First-principles data

BaMg4 [I4/mmm]; MACE-MPA-0 (machine-learned potential); E$_{f}$ 0.01 eV per atom
L12 Pt$_{3}$Sc; DFT-LDA; E$_{f}$ -1.09 eV per atom [experimental value: formation enthalpy = -380 kJ/mol]
Ru$_{2}$Ti [I4/mcm]; SevenNet-l3i5 (machine-learned potential); E$_{f}$ -0.03 eV per atom
AgNZn [F$\bar{4}$3m]; r2SCAN meta-GGA; E$_{f}$ 0.72 eV per atom
cesium chloride (CsCl) [F$\bar{4}$3m]; PBE+D3; E$_{f}$ -2.03 eV per atom [experimental value: CsCl (Pm-3m): formation enthalpy = -442.8 kJ/mol (298 K)]
N$_{3}$Ta$_{2}$V [P$\bar{6}$m2]; GGA-PBEsol; E$_{f}$ -1.30 eV per atom
SnB3 [R-3m]; r2SCAN meta-GGA; E$_{f}$ 0.56 eV per atom
dimanganese boride (Mn$_{2}$B) [I4/mcm]; revPBE (remark: doubtful: it includes the strain energy of another functional's geometry); E$_{f}$ -0.37 eV per atom [experimental value: formation enthalpy = -91.6 kJ/mol (tetragonal, 298 K)]